First-principles data

| crystal | space group | theory | result | measured |
|---|---|---|---|---|
| 3C-carborundum | - | AFQMC on the volume (with the RPA's size correction) | bulk modulus by AFQMC 226.6 GPa; volume by AFQMC 10.36 Å³ per atom; correction by AFQMC to the volume 0.3 % | bulk modulus = 210 GPa (cubic, polycrystal, 293 K), volume = 10.35 Å³/atom (diffraction) |
| RbInTe2 | I4/mcm | AFQMC on the volume (with the RPA's size correction) | bulk modulus by AFQMC 18 GPa; volume by AFQMC 35.71 Å³ per atom; correction by AFQMC to the volume -4.5 % | - |
| trigonal CaCd$_{2}$Sb$_{2}$ | P$\bar{3}$m1 | AFQMC on the volume (with the RPA's size correction and r2SCAN+rVV10's curve) | bulk modulus by AFQMC 49.1 GPa; volume by AFQMC 28.15 Å³ per atom | volume = 28.44 Å³/atom (diffraction) |
| orthorhombic copper silver sulfide (AgCuS) | Cmcm | AFQMC on the volume (with the RPA's size correction) | bulk modulus by AFQMC 44.3 GPa; volume by AFQMC 18.53 Å³ per atom; correction by AFQMC to the volume 4.4 % | volume = 18.00 Å³/atom (diffraction) |
| trigonal Ca$_{2}$H$_{3}$I | P$\bar{3}$m1 | AFQMC on the volume (with the RPA's size correction) | bulk modulus by AFQMC 40.4 GPa; volume by AFQMC 16.52 Å³ per atom; correction by AFQMC to the volume 0.5 % | - |
| pyrite-type SiN$_{2}$ | - | AFQMC on the volume (with the RPA's size correction) | bulk modulus by AFQMC 356.4 GPa; volume by AFQMC 7.29 Å³ per atom; correction by AFQMC to the volume 0.0 % | bulk modulus = 354 GPa |
| hexagonal magnesium boronitride | - | AFQMC on the volume (with the RPA's size correction) | bulk modulus by AFQMC 105.3 GPa; volume by AFQMC 12.49 Å³ per atom; correction by AFQMC to the volume 1.0 % | volume = 12.46 Å³/atom (diffraction) |
| trigonal Li$_{2}$SnN$_{2}$ | P$\bar{3}$m1 | AFQMC on the volume (with the RPA's size correction) | bulk modulus by AFQMC 122.5 GPa; volume by AFQMC 9.99 Å³ per atom; correction by AFQMC to the volume 0.0 % | - |
| chalcopyrite CuBS$_{2}$ | - | AFQMC on the volume (with the RPA's size correction) | bulk modulus by AFQMC 115.9 GPa; volume by AFQMC 14.07 Å³ per atom; correction by AFQMC to the volume 0.1 % | - |
| AgAlO2 | P63/mmc | AFQMC on the volume (with the RPA's size correction) | bulk modulus by AFQMC 167.3 GPa; volume by AFQMC 11.12 Å³ per atom; correction by AFQMC to the volume 1.0 % | volume = 11.09 Å³/atom (diffraction) |
| Ca2YBiO6 | R3 | AFQMC on the volume (with the RPA's size correction) | bulk modulus by AFQMC 126.5 GPa; volume by AFQMC 14.17 Å³ per atom; correction by AFQMC to the volume -0.6 % | - |
| monoclinic AgAuO$_{2}$ | P2$_{1}$/c | AFQMC on the volume (with the RPA's size correction) | bulk modulus by AFQMC 73 GPa; volume by AFQMC 14.28 Å³ per atom; correction by AFQMC to the volume -1.2 % | - |
| rhombohedral Ag$_{3}$AuS$_{2}$ | R$\bar{3}$m | AFQMC on the volume (with the RPA's size correction) | bulk modulus by AFQMC 44.9 GPa; volume by AFQMC 25.31 Å³ per atom; correction by AFQMC to the volume 1.7 % | Ag3AuS2 (P4132): volume = 19.13 Å³/atom (diffraction) |
| SrCd2P2 | P-3m1 | AFQMC on the volume (with the RPA's size correction) | bulk modulus by AFQMC 65.1 GPa; volume by AFQMC 23.59 Å³ per atom; correction by AFQMC to the volume -1.7 % | - |
| wurtzite aluminium nitride | P6$_{3}$mc | AFQMC on the volume (with the RPA's size correction) | bulk modulus by AFQMC 204.1 GPa; volume by AFQMC 10.52 Å³ per atom; correction by AFQMC to the volume 1.2 % | bulk modulus = 210 GPa (wurtzite, 300 K), volume = 10.43 Å³/atom (diffraction) |
| triclinic BaGaSi$_{5}$O$_{2}$N$_{7}$ | P1 | AFQMC on the volume (with the RPA's size correction) | bulk modulus by AFQMC 152.8 GPa; volume by AFQMC 12.39 Å³ per atom; correction by AFQMC to the volume 0.1 % | - |
| chalcopyrite MgSnP$_{2}$ | - | AFQMC on the volume (with the RPA's size correction) | bulk modulus by AFQMC 65.1 GPa; volume by AFQMC 24.63 Å³ per atom; correction by AFQMC to the volume -1.6 % | - |
| Ba2SrWO6 | C2/m | AFQMC on the volume (with the RPA's size correction) | bulk modulus by AFQMC 116.7 GPa; volume by AFQMC 15.69 Å³ per atom; correction by AFQMC to the volume -0.9 % | - |
| BaSrYBiO6 | F-43m | AFQMC on the volume (with the RPA's size correction) | bulk modulus by AFQMC 138.2 GPa; volume by AFQMC 15.45 Å³ per atom; correction by AFQMC to the volume -1.1 % | - |
| rhombohedral ScAl$_{2}$CON | R$\bar{3}$m | AFQMC on the volume (with the RPA's size correction) | bulk modulus by AFQMC 188.4 GPa; volume by AFQMC 11.18 Å³ per atom; correction by AFQMC to the volume 0.5 % | - |
| tetragonal Ag$_{2}$AlBO$_{4}$ | I$\bar{4}$ | AFQMC on the volume (with the RPA's size correction and r2SCAN's curve) | bulk modulus by AFQMC 154.7 GPa; volume by AFQMC 10.87 Å³ per atom | - |
| orthorhombic Mg$_{2}$WO$_{5}$ | Cmcm | AFQMC on the volume (with the RPA's size correction) | bulk modulus by AFQMC 127.5 GPa; volume by AFQMC 11.91 Å³ per atom; correction by AFQMC to the volume -0.5 % | - |
| tetragonal lithium zinc thiophosphate (LiZnPS$_{4}$) | I$\bar{4}$ | AFQMC on the volume (with the RPA's size correction) | bulk modulus by AFQMC 34.3 GPa; volume by AFQMC 20.98 Å³ per atom; correction by AFQMC to the volume -1.7 % | volume = 20.96 Å³/atom (diffraction) |
| FeSi-type OsSi | P213 | AFQMC on the volume (with the RPA's size correction) | bulk modulus by AFQMC 228.5 GPa; volume by AFQMC 13.51 Å³ per atom; correction by AFQMC to the volume 0.4 % | volume = 13.22 Å³/atom (diffraction) |
| MgB4 | Pnma | AFQMC on the volume (with the RPA's size correction) | bulk modulus by AFQMC 160.7 GPa; volume by AFQMC 8.90 Å³ per atom; correction by AFQMC to the volume 0.2 % | volume = 9.04 Å³/atom (diffraction) |
| tetragonal CdBeGe$_{2}$N$_{4}$ | I$\bar{4}$ | AFQMC on the volume (with the RPA's size correction) | bulk modulus by AFQMC 184 GPa; volume by AFQMC 11.13 Å³ per atom; correction by AFQMC to the volume 0.2 % | - |
| chalcopyrite LISe | - | AFQMC on the volume (with the RPA's size correction) | bulk modulus by AFQMC 36.9 GPa; volume by AFQMC 25.63 Å³ per atom; correction by AFQMC to the volume -2.7 % | - |
| monoclinic SrMg$_{3}$GeN$_{4}$ | Cm | AFQMC on the volume (with the RPA's size correction) | bulk modulus by AFQMC 106.5 GPa; volume by AFQMC 13.17 Å³ per atom; correction by AFQMC to the volume 0.4 % | - |
| tetragonal YIn(AsO$_{4}$)$_{2}$ | I$\bar{4}$m2 | AFQMC on the volume (with the RPA's size correction) | bulk modulus by AFQMC 149.8 GPa; volume by AFQMC 12.49 Å³ per atom; correction by AFQMC to the volume -1.1 % | - |
| rhombohedral barium silicofluoride (BaSiF$_{6}$) | R$\bar{3}$m | AFQMC on the volume (with the RPA's size correction) | bulk modulus by AFQMC 61.7 GPa; volume by AFQMC 13.01 Å³ per atom; correction by AFQMC to the volume -0.4 % | volume = 13.08 Å³/atom (diffraction) |
| orthorhombic yttrium orthoscandate (YScO$_{3}$) | Pnma | AFQMC on the volume (with the RPA's size correction) | bulk modulus by AFQMC 182.4 GPa; volume by AFQMC 12.18 Å³ per atom; correction by AFQMC to the volume -0.6 % | - |
| rhombohedral MgCdTi$_{2}$O$_{6}$ | R3 | AFQMC on the volume (with the RPA's size correction) | bulk modulus by AFQMC 163.2 GPa; volume by AFQMC 10.92 Å³ per atom; correction by AFQMC to the volume -0.5 % | - |